First-principles data

Measurements on BaS (cubic, Fm-3m) find an ionisation energy of 4.9 eV (298 K, photoelectric threshold). Within GGA-PBE, the (110) surface of rock-salt BaS (Fm-3m) (6.8 Å film) is found to have an ionization energy of 3.47 eV.

α-Ga₂O₃(0001) surface (R-3c) (13.4 Å thick film) was studied in GGA-PBEsol, where its ionization energy equals 6.91 eV.

The (001) surface of rock-salt MgSe (Fm-3m) (13.6 Å film) was studied in GGA-PBEsol, where its ionization energy equals 5.31 eV.

A 2D form of Hf₃Se₅S was studied in optB88-vdW, where its ionization energy equals 5.91 eV.

A 2D form of MoSeTe (P6₃mc) (thickness 1 layer) was studied in PBE+D3(BJ) (remark: doubtful), where its ionization energy equals 4.75 eV.

Within GGA-PBE, a 2D form of AsN is found to have an ionization energy of 5.09 eV.

When SnO2 (P42/mnm) is measured, the ionisation energy is 7.9 eV (valence band maximum relative to vacuum). The (100) surface of rutile SnO2 (P42/mnm) (9.5 Å film) was studied in GGA-PBEsol, where its ionization energy equals 8.08 eV.

Within PBE+D3(BJ), a 2D form of Ga₂TeSe (Cm) (thickness 1 layer) (remark: doubtful) is found to have an ionization energy of 5.30 eV.

Within optB88-vdW, a 2D form of HfZrSnSeS₅ is found to have an ionization energy of 6.54 eV.

A 2D form of BiIn₂SbTe₆ was studied in PBEsol+D3(BJ) (remark: doubtful), where its ionization energy equals 5.24 eV.

AgTaS₃(001) surface (Pnma) (18.4 Å thick film) was studied in HSE06@PBE, where its ionization energy equals 6.28 eV.

Within LDA, Pb₂SSe(11-20) surface (R-3m) (8.6 Å thick film) is found to have an ionization energy of 4.84 eV.

A 2D form of BiSc₃Se₂TeS₃ was studied in GGA-PBE (remark: doubtful), where its ionization energy equals 5.97 eV.

Within GGA-PBEsol, In₃AlN₄(11-20) surface (P3m1) (8.6 Å thick film) is found to have an ionization energy of 5.38 eV.

Within GGA-PBE, Pb₃CdS₄(11-20) surface (R-3m) (8.3 Å thick film) is found to have an ionization energy of 4.89 eV.

A sheet of BiSb3Se6 was studied in GGA-PBEsol, where its ionization energy equals 5.50 eV.

Within PBE+D3(BJ), Cd₃Hg₂S₃Se₂(11-20) surface (R3m) (6.4 Å thick film) is found to have an ionization energy of 5.51 eV.

A sheet of H2CrO2 (Cmc21) (2 layers) was studied in r²SCAN (remark: not the ground state), where its ionization energy equals 2.71 eV.

A 2D form of WMo₂S₂Se₄ was studied in LDA, where its ionization energy equals 5.75 eV.

Within r²SCAN, cubic PbF₂(111) surface (6.8 Å thick film) is found to have an ionization energy of 6.69 eV.

Within optB88-vdW, Mg₂Cd₂HgTeSe₄(100) surface (C2) (14.5 Å thick film) (remark: doubtful: the cells may differ in a second way, such as a distortion that only some of them made, so their differences needn't come from the stated change) is found to have an ionization energy of 5.66 eV.

The (11-20) surface of Al2GaP2As (P3m1) (5.9 Å film) was studied in LDA, where its ionization energy equals 5.67 eV.

Within GGA-PBEsol, a (001) slab of RbBr (approx. thickness 10 Å, K instead of the outermost Rb) is found to have an ionization energy of 6.04 eV.

A sheet of WMoS4 (Pmmn) (1 layer) was studied in r2SCAN+rVV10, where its ionization energy equals 6.02 eV.

A 2D form of AlIn₃Se₄ (P1) (4-layer) was studied in r2SCAN+D3(BJ) (remark: doubtful), where its ionization energy equals 5.60 eV.

Within rev-vdW-DF2, a 2D form of WMoO₄Br₄ (Pm) (thickness 1 layer) is found to have an ionization energy of 6.98 eV.

Within GGA-PBEsol, Ga₂PAs(11-20) surface (P3m1) (5.9 Å thick film) is found to have an ionization energy of 5.47 eV.

monoclinic NaOH(010) surface (8.4 Å thick film) was studied in HSE06@PBE, where its ionization energy equals 5.64 eV.

Experimentally, the (110) surface of ZnTe (F-43m) has an ionisation energy of 5.75 eV ((110) face). ZnTe(110) surface (F-43m) (17.5 Å thick film) was studied in HSE06@PBE, where its ionization energy equals 5.63 eV.

A sheet of InGaSe2 (R3m) (2 layers) was studied in PBE0@PBE (remark: doubtful), where its ionization energy equals 6.45 eV.

Within GGA-PBE, a 2D form of Mo₂SSe₂Te (P2₁/m) (thickness 1 layer) (remark: doubtful) is found to have an ionization energy of 5.08 eV.

Within GGA-PBE, beta-Y₂Si₂O₇(110) surface (C2/m) (16.3 Å thick film) is found to have an ionization energy of 6.31 eV.